Calculated properties

- CaB2SiO6 (space group R-3), +1% biaxial strain in the (11-20) plane: MACE-MPA-0 (machine-learned potential) mean atomic volume 10 Å³/atom
- BaSr₃SbBr₅ (space group Imm2), (010) in-plane biaxial strain of -2.4%, no out-of-plane cell relaxation: DFT-PBEsol energy relative to the unstrained structure 8.681 meV atom⁻¹, mean in-plane normal stress in the tension-positive convention -1.700 GPa
- Ag2CO3 (space group P21/m), at 10 GPa: CAM-B3LYP computed minimum direct band gap 6.118 eV
- face-centered cubic Pt, -0.5% (110) biaxial strain: r2SCAN+SOC mean atomic volume 15 Å³/atom [experimental value: unstrained Pt (Fm-3m): volume = 15.08 Å³/atom (diffraction)]